Calculated properties

At the revPBE+D3(BJ) level, the (11-20) surface of KHgSb (P63/mmc) (7.2 Å film) shows a calculated smallest direct gap of 0.315 eV.
According to PBE+D3(BJ), an As substitutional on Se in sudovikovite (platinum(IV) selenide) (doped at 1 in 18, biaxially strained by +1.6% in the (0001) plane) has a lattice constant a of 3.832 Å, a lattice constant c of 4.707 Å, a mean distance from the doped site to its 3 nearest neighbours of 2.525 Å and a change in volume per atom of -0.176 %.
At the DFT-PBEsol level, a (10-10)-oriented Na2Li4InSb surface (No. 166) (d_slab = 5.6 Å) shows a surface energy of 0.52 J/m².
According to HSE06@PBE, a (010)-oriented surface of BaSeO3 (barium selenite) (No. 11) (d_slab = 8.5 Å) has a calculated band gap of 5.05 eV.
According to DFT-r2SCAN, a neutral Y-on-Mg antisite (site 1 of 2) in C14 Mg2Y (P63/mmc) (36-atom cell) has a density of states within about 0.4 eV of the Fermi level of 0.981 states/eV per atom.
At the DFT-r2SCAN level, HfZrNbN3 (No. 44) shows a volume of 11.5 Å³ per atom.
At the EAM (force field) level, TiMoAl4 (No. 10) (remark: doubtful: it relaxed to a cell whose proportions differ from the given one's by over 8%) shows a bulk modulus of 53 GPa.
According to rVV10, a sheet of Cd2AsPSe6 (R3) (1 layer) (remark: doubtful) has an electron affinity of 4.95 eV.
According to DFT-PBEsol, ordered Cd0.5Zn0.5Se (No. 8) has a calculated smallest direct gap of 0.782 eV. In experiments on Cd0.5Zn0.5Se (alloy, F-43m), the band gap is 2.1 eV (experimental value quoted from Adachi's 2009 compilation).
According to DFT-r2SCAN, a sheet of ordered AlTe0.5S0.5 has a hole mass (harmonic mean over directions) of 0.220 m_e.
According to DFT-PBE, an As substitutional on S (next to 3 Hf) in ordered Hf0.5Zr0.5SSe (No. 156) (doped at 1 in 8, biaxially strained by +1% in the (0001) plane) (remark: doubtful) has a net spin moment of the cell of 0.168 μB and a largest spin moment on one atom of 0.053 μB.
At the MS2 level, an As substitutional on C (next to 1 Si and 3 Ta) in TaSiC2 (No. 186) (1 of 16 replaced) shows a density of states within about 0.4 eV of the Fermi level of 0.360 states/eV per atom.
At the PBEsol+D3 level, a (110)-oriented zinc-blende aluminium antimonide surface (d_slab = 10.9 Å) shows an electron affinity of 4.46 eV. When it is measured, the electron affinity is 3.6 eV (single crystal, (110) face, 300 K).
According to PET-MAD-S 1.6+D3(BJ) (machine-learned potential), an As substitutional on P in GaP (gallium monophosphide) (No. 166) (doped at 1 in 14, biaxially strained by +0.75% in the (0001) plane) has a substitution energy of 0.22 eV.
At the DFT-PBE level, F substituting for O (next to 1 Ga) in Sc2InGaO6 (Cm) (1 in 18) shows a lattice constant a of 11.79 Å, a lattice constant b of 3.233 Å, a lattice constant c of 7.151 Å, a mean distance from the doped site to its nearest neighbour of 2.135 Å and a change in volume per atom of 3.541 %.
At the DFT-PBE level, CoCu (P63/mmc) shows a magnetic moment of 0.82 μB per atom.
At the DFT-PBE level, the (11-20) surface of PtNiAl3 (P3m1) (6.2 Å film) shows a mean distance to the nearest neighbour of 2.469 Å, a distance between the film's outermost nuclei of 4.241 Å and a shortest distance between two atoms of 2.403 Å.
At the DFT-PBEsol level, a (100)-oriented ordered Si1.5Ge0.5C surface (No. 44) (d_slab = 4.8 Å) shows a work function of 5.20 eV.
According to DFT (LDA), a F substitutional on O in wurtzite zinc monoxide (1 of 18 replaced) has a lattice constant a of 3.201 Å, a lattice constant c of 5.189 Å, a mean distance from the doped site to its 4 nearest neighbours of 2.132 Å and a change in volume per atom of 1.609 %.
According to DFT (LDA), FeSe (iron monoselenide) (No. 129) (remark: doubtful) has a density of states within about 0.2 eV of the Fermi level of 0.744 states/eV per atom and a mean Fermi velocity of 2.513 10⁵ m/s.
According to BLYP, a (100)-oriented monoclinic cobalt monogermanide surface (d_slab = 17.4 Å) has a density of states within about 0.2 eV of the Fermi level of 0.685 states/eV per atom.
According to DFT-PBEsol, a (11-20)-oriented PtIr surface (No. 166) (d_slab = 6.9 Å) has a density of states within about 0.2 eV of the Fermi level of 1.651 states/eV per atom.
According to PBE+D3(BJ), the (11-20) surface of InAlPAs (P3m1) (8.1 Å film) has a calculated smallest direct gap of 1.679 eV.
At the SevenNet-l3i5 (machine-learned potential) level, ordered TaSe0.5S1.5 (No. 156) (remark: doubtful: it includes the strain energy of another functional's geometry) shows a formation energy of -0.95 eV per atom.
At the PET-OMAD-S (machine-learned potential) level, the (11-20) surface of Ga3AlSb4 (P3m1) (8.6 Å film) shows a surface energy of 0.50 J/m².
At the DFT-PBEsol level, LiCuHgI4 (No. 16) (remark: doubtful) shows an electron effective mass of 0.20 electron masses.
At the MACE-MPA-0 (machine-learned potential) level, a neutral Mg vacancy (site 1 of 2) in Mg3ZnO4 (P-6m2) (32-atom cell, from the pure elements) shows a formation energy of 6.46 eV.
At the PET-MAD-S 1.6 (machine-learned potential) level, a (100)-oriented Ti3MoSi2C6 surface (No. 5) (d_slab = 4.8 Å) shows a surface energy of 1.76 J/m².
According to SevenNet-0 (machine-learned potential), the neutral Cs vacancy in B2 caesium chloride (in the cesium-rich limit, using a cell of 32 atoms) has a formation energy of 3.16 eV.
According to DFT-PBE, a (100)-oriented ordered Al0.5Ga0.5As surface (No. 115) (d_slab = 14.3 Å) has an ionization energy of 5.10 eV.
At the DFT-r2SCAN level, an Ag substitutional on Cu (site 1 of 5) in NiCu9 (No. 187) (3.7% Ag-doped) shows a lattice constant a of 2.531 Å, a lattice constant c of 20.86 Å, a mean distance from the doped site to its 12 nearest neighbours of 2.585 Å and a change in volume per atom of 1.888 %.
At the DFT-PBEsol level, the neutral N vacancy (next to 2 Ge and 1 Si) in ordered Si1.5Ge1.5N4 (No. 146) (28-atom supercell, referenced to the pure elements) shows a formation energy of 3.41 eV.